Simulation summary

[CHGNet 0.3.0 (machine-learned potential)] hexagonal cadmium sulphide, +6.75% [0001]/[1-100] shear strain (remark: without LO-TO splitting): highest zone-center phonon frequency = 271 cm⁻¹ [experimental value: CdS (F-43m): highest zone-centre phonon 246 cm⁻¹ (film, 4.1 nm, 100 K, in situ resonant Raman)]
[PET-OMat-S+D3(BJ) (machine-learned potential)] K3CuCr2O8 (P-3m1) (remark: without LO-TO splitting): highest zone-center phonon frequency = 953 cm⁻¹
[PET-OMat-S+D3(BJ) (machine-learned potential)] Hg2SeTe (P-4m2) (remark: without LO-TO splitting): highest zone-center phonon frequency = 148 cm⁻¹
[r²SCAN] KSn2Cl5 (I4/mcm), at 4 GPa (remark: without LO-TO splitting): highest zone-center phonon frequency = 246 cm⁻¹
[SevenNet-l3i5 (machine-learned potential)] marcasite-type iron diselenide, under biaxial strain of +2% in the (010) plane, other dimensions fixed (remark: without LO-TO splitting): highest zone-center phonon frequency = 293 cm⁻¹
[SevenNet-0+D3(BJ) (machine-learned potential)] ordered CdS0.5Se0.5 (R3m), +1% (0001) biaxial strain (remark: without LO-TO splitting): highest zone-center phonon frequency = 249 cm⁻¹
[DFT-LDA] Sc2GaAlO6 (Cm) (remark: without LO-TO splitting): highest zone-center phonon frequency = 833 cm⁻¹
[SevenNet-0 (machine-learned potential)] BaSrZr2O6 (Fm-3m) (remark: without LO-TO splitting): highest zone-center phonon frequency = 804 cm⁻¹
[PET-OMat-S (machine-learned potential)] NiAg3 (P4/mmm) (remark: without LO-TO splitting): highest zone-center phonon frequency = 204 cm⁻¹
[PET-MAD-S 1.6 (machine-learned potential)] VNbCSi (R3m) (remark: without LO-TO splitting): highest zone-center phonon frequency = 652 cm⁻¹
[r²SCAN] SrAg2ZrS4 (Cmm2) (remark: without LO-TO splitting): highest zone-center phonon frequency = 347 cm⁻¹
[MACE-MPA-0 (machine-learned potential)] ordered W3Ga0.5Al0.5 (Pm-3) (remark: without LO-TO splitting): highest zone-center phonon frequency = 344 cm⁻¹